DFT results

Within DFT (PBEsol), tetragonal LiInO2 (remark: without LO-TO splitting) is found to have a highest zone-center phonon of 545 cm⁻¹.

MgCdZnO3 in P3m1 was studied in PET-OMAD-S (machine-learned potential) (remark: without LO-TO splitting), where its highest zone-center phonon equals 582 cm⁻¹.

Within PET-MAD-S 1.6 (machine-learned potential), HgZnSSe in P3m1 (+1.6% biaxial strain in the (0001) plane) (remark: without LO-TO splitting) is found to have a highest zone-center phonon of 301 cm⁻¹.

B4P2AsSb in Pmm2 (-1% strain applied along the [001] axis) was studied in DFT (PBEsol) (remark: without LO-TO splitting), where its highest zone-center phonon equals 738 cm⁻¹.

A 2D sheet of CaPb3I8 was studied in r2SCAN+rVV10 (remark: without LO-TO splitting), where its highest zone-center phonon equals 180 cm⁻¹.

Within SevenNet-0 (machine-learned potential), ordered CdSe0.5S0.5 in P-4m2 (-0.75% (001) biaxial strain) (remark: without LO-TO splitting) is found to have a highest zone-center phonon of 233 cm⁻¹.

Within MACE-MPA-0 (machine-learned potential), GeZr3O8 in P-4m2 (remark: without LO-TO splitting) is found to have a highest zone-center phonon of 647 cm⁻¹.

Within DFT-LDA, CdI2-type SnSe2 (-2.25% strain applied along the [0001] axis) (remark: without LO-TO splitting) is found to have a highest zone-center phonon of 240 cm⁻¹.

Within DFT (PBEsol), Mg3CdO4 in Pm-3m (+2% biaxial strain in the (001) plane, other dimensions held) (remark: without LO-TO splitting) is found to have a highest zone-center phonon of 561 cm⁻¹.

A sheet of InOCl was studied in SevenNet-l3i5 (machine-learned potential) (remark: without LO-TO splitting), where its highest zone-center phonon equals 571 cm⁻¹.

Within GFN1-xTB (tight binding), BN in P-6m2 (-1.6% biaxial strain in the (0001) plane) (remark: without LO-TO splitting) is found to have a highest zone-center phonon of 1353 cm⁻¹. Measurements on unstrained BN (hexagonal, AA' stacking, P63/mmc) find a highest zone-centre phonon of 1366 cm⁻¹ (Raman spectroscopy).

ordered In0.25Ga0.25Al0.5N in P-42m (+1% (001) biaxial strain) was studied in DFT (PBEsol) (remark: without LO-TO splitting), where its highest zone-center phonon equals 660 cm⁻¹.

t-HfO2 (-1% (001) biaxial strain) was studied in DFT (PBE) (remark: without LO-TO splitting), where its highest zone-center phonon equals 672 cm⁻¹. In the lab, unstrained HfO2 (P21/c) shows a highest zone-centre phonon of 773 cm⁻¹ (Raman scattering).

ordered Ga0.6Al0.4Sb0.4As0.6 in Imm2 was studied in PET-MAD-S 1.6 (machine-learned potential) (remark: without LO-TO splitting), where its highest zone-center phonon equals 359 cm⁻¹.

Si3C in P-4m2 (+3.6% biaxial strain in the (001) plane, other dimensions held) was studied in DFT (PBEsol) (remark: without LO-TO splitting), where its highest zone-center phonon equals 578 cm⁻¹.

Within DFT (PBEsol), In2Se in I4/mmm (remark: doubtful; without LO-TO splitting) is found to have a highest zone-center phonon of 107 cm⁻¹.

rutile-type ZrO2 in P4_2/mnm was studied in DFT (PBEsol) (remark: without LO-TO splitting), where its highest zone-center phonon equals 769 cm⁻¹. When ZrO2 (monoclinic, P21/c) is measured, the highest zone-centre phonon is 757 cm⁻¹ (highest Raman-active mode, Raman spectroscopy).

Within DFT (PBE), cubic Mg2Sn (strained +4.5% in shear between [001] and [110]) (remark: without LO-TO splitting) is found to have a highest zone-center phonon of 212 cm⁻¹. Experiment gives unstrained Mg2Sn (antifluorite, Fm-3m) a highest zone-centre phonon of 221 cm⁻¹ (ceramic, 300 K, Raman spectroscopy).

Within PBE+D3(BJ), InGaSe2 in P63mc (-1.5% biaxial strain in the (0001) plane, other dimensions held) (remark: without LO-TO splitting) is found to have a highest zone-center phonon of 277 cm⁻¹.

In6PAs5 in P3m1 was studied in DFT (PBEsol) (remark: without LO-TO splitting), where its highest zone-center phonon equals 308 cm⁻¹.

Within DFT (PBE), K3Cl2Br in P-3m1 (+1% (0001) biaxial strain) (remark: without LO-TO splitting) is found to have a highest zone-center phonon of 121 cm⁻¹.

InBPAs in R3m was studied in DFT (PBEsol) (remark: without LO-TO splitting), where its highest zone-center phonon equals 711 cm⁻¹.

Within rigid-ion Morse (force field), ordered Li2ZrSi0.5Ge0.5O5 in P-4m2 (remark: without LO-TO splitting) is found to have a highest zone-center phonon of 1006 cm⁻¹.

trigonal Te in P3121 (+3.6% biaxial strain in the (0001) plane) was studied in r2SCAN+D3(BJ) (remark: without LO-TO splitting), where its highest zone-center phonon equals 144 cm⁻¹. In the lab, unstrained Te (P3221) shows a highest zone-centre phonon of 142 cm⁻¹ (Raman).

Within PET-MAD-S 1.6 (machine-learned potential), LaIrPb3 in I4mm (remark: without LO-TO splitting) is found to have a highest zone-center phonon of 179 cm⁻¹.

stannite Cu2HgGeS4 in I-42m ((001)-plane biaxial strain: +2.25%, cell clamped out of plane) was studied in DFT (PBEsol) (remark: without LO-TO splitting), where its highest zone-center phonon equals 341 cm⁻¹.

Within DFT (PBEsol), NiAs-type TiS (-1.5% strain applied along the [11-20] axis) (remark: without LO-TO splitting) is found to have a highest zone-center phonon of 366 cm⁻¹.

Within PET-OMat-S (machine-learned potential), CaMgAgN in F-43m (remark: without LO-TO splitting) is found to have a highest zone-center phonon of 225 cm⁻¹.

Within DFT (PBEsol), Ag2GaAlS4 in I-4 (+2.4% biaxial strain in the (001) plane, other dimensions held) (remark: without LO-TO splitting) is found to have a highest zone-center phonon of 399 cm⁻¹.

ordered In0.25Ga0.75Sb in Pmm2 was studied in PET-OMAD-S (machine-learned potential) (remark: without LO-TO splitting), where its highest zone-center phonon equals 212 cm⁻¹.

SrMgS2 in P4/mmm was studied in MACE-MPA-0 (machine-learned potential) (remark: without LO-TO splitting), where its highest zone-center phonon equals 278 cm⁻¹.

Within PET-OMAD-S+D3(BJ) (machine-learned potential), ordered In0.5Al0.5P0.5As0.5 in R3m (-1% (0001) biaxial strain) (remark: without LO-TO splitting) is found to have a highest zone-center phonon of 406 cm⁻¹.